Sb2Te3 (R-3m) | PBE+D3(BJ) | computed gap between filled and empty levels 0.089 eV
MnSiSb2 (P3m1) | LDA | density of states within about 0.2 eV of the Fermi level 0.579 states/eV per atom | mean Fermi velocity 3.461 10⁵ m/s | spin polarisation near the Fermi level -46.26 % | largest spin moment on one atom 3.100 μB
LaMn2Ge2 (I4/mmm) | PBEsol | magnetic moment 0.83 μB per atom; vs experiment: net moment 0.624 μB/atom (roughly, the net moment of a noncollinear order, at 10 K, by SQUID magnetometry, on a single crystal)
TaNb$_{3}$CN$_{3}$ (Pmm2) | SevenNet-0 (machine-learned potential) | bulk modulus 306 GPa
anti-NiAs-type niobium nitride | LDA | density of states within about 0.2 eV of the Fermi level 0.204 states/eV per atom | mean Fermi velocity 4.723 10⁵ m/s
Li$_{2}$CrO$_{3}$(001) surface (C2/c), film thickness 7.0 Å | PBE+U (remark: doubtful: it includes the strain energy of another functional's geometry) | surface energy 1.38 J/m²
Ga2Al2Se3S3 (Cm) | PET-OMAD-S (machine-learned potential) | transverse speed of sound in a polycrystal 2.623 km/s | elastic Debye temperature 319.0 K
Hf$_{3}$Zr$_{3}$C$_{4}$N$_{2}$ (P321) | PET-MAD-S 1.6 (machine-learned potential) | bulk modulus 219 GPa
In2TeSe (Cm) | r2SCAN+rVV10 (remark: doubtful: it includes the strain energy of another functional's geometry) | formation energy -0.54 eV per atom
CsKTe$_{3}$(110) surface (Cmc2$_{1}$), film thickness 13.9 Å | PBE+D3 | electron affinity 3.64 eV
TiNbCo3Al3 (R-3m), Mn substituting for Co, 1 in 12 | PET-OMat-S (machine-learned potential) | substitution energy 0.18 eV
strontium chloride (SrCl$_{2}$) (Pnnm), (100) face, film thickness 9.9 Å | r²SCAN | surface energy 0.29 J/m²
tin monoxide (SnO) (Pmn2$_{1}$) | PBEsol+D3(BJ) | computed smallest direct gap 1.784 eV; vs experiment: SnO (P4/nmm): smallest direct gap 2.27 eV
NbMoSe$_{4}$ (Cm), isolated sheet, 2 ML | PBE | work function 5.53 eV
cubic barium zirconate, point defect Bi$_\text{Zr}$, 1 of 8 replaced | PBE | lattice constant a 4.252 Å | mean distance from the doped site to its 6 nearest neighbours 2.221 Å | change in volume per atom 1.495 %
SnGe$_{2}$Si$_{3}$N$_{8}$ (C2) | PBEsol | lattice constant a 9.480 Å | lattice constant b 6.800 Å | lattice constant c 6.641 Å
InN (F-43m), (110) surface, 3.5 Å film | PBEsol | electron affinity 4.34 eV; vs experiment: InN (P63mc): electron affinity 5.8 eV (approximate value)
hcp silver(0001) surface, film thickness 4.7 Å | r²SCAN (remark: doubtful: the k-mesh, or the interpolation on it, may be too coarse) | work function 4.63 eV; vs experiment: Ag (Fm-3m): work function 4.26 eV (pure bulk)
CdAs (Pbca) | PBEsol+D3(BJ) (remark: doubtful: it includes the strain energy of another functional's geometry) | formation energy 0.01 eV per atom
ditungsten boride (W$_{2}$B) (I4/mcm), point defect Re$_\text{W}$, doped with 6.25% rhenium and biaxially strained by -2% in the (001) plane | PBEsol | density of states within about 0.4 eV of the Fermi level 0.557 states/eV per atom
Pb$_{6}$ZnSnSe$_{3}$Te$_{5}$ (Amm2) | GFN1-xTB (tight binding) | volume 27.4 Å³ per atom
MoGeSi(110) surface (I4mm), film thickness 9.2 Å | optB88-vdW | work function 4.52 eV
InGaNAs (P3m1), point defect S$_\text{As}$, 25% S-doped | SCAN | density of states within about 0.4 eV of the Fermi level 0.215 states/eV per atom
Ba$_{2}$CaB$_{2}$O$_{6}$(100) surface (C2/m), film thickness 12.6 Å | HSE06@PBE | computed band gap 4.49 eV
Cd$_{2}$InVAs$_{4}$ (I-4), point defect Au$_\text{Cd}$ (site 2 of 2), 1 of 8 replaced | PBE | substitution energy 0.77 eV
Ba$_{2}$SrTiMoO$_{8}$ (R3m) | PBEsol | electron effective mass 3.08 electron masses
KLaTi2O6 (P4/mmm), neutral Ti vacancy, 40-atom cell | vdW-DF (remark: doubtful: the moment doesn't fit the electron count, so bands are partly filled on this k-mesh) | net spin moment of the cell 2.724 μB | largest spin moment on one atom 0.547 μB
Ta3V (P2/m), neutral V-on-Ta antisite (14-fold site), under -0.8% of biaxial strain in the (001) plane ({211} on the underlying cubic axes), 32-atom cell | PBEsol | mean outward shift of the defect site's first shell of neighbours -0.032 Å | largest shift of a host atom 0.064 Å
LaPd2Ge2 (I4/mmm), (100) surface, 8.7 Å film | PET-OMat-S (machine-learned potential) | surface energy 1.00 J/m²
WSiC2 (P63mc), B substituting for C (4-fold site), 1 in 16 | PET-OMat-S (machine-learned potential) | substitution energy 0.58 eV
Co4GeSi3 (R3), Ni substituting for Co (next to 6 Co, 1 Ge and 6 Si), 1 in 16 | PBEsol | lattice constant a 6.273 Å | lattice constant c 7.745 Å | mean distance from the doped site to its 13 nearest neighbours 2.552 Å | change in volume per atom 0.217 %
SrZrTe$_{6}$ (Amm2), isolated sheet, 2 ML | vdW-DF-C09 | density of states within about 0.2 eV of the Fermi level 0.380 states/eV per atom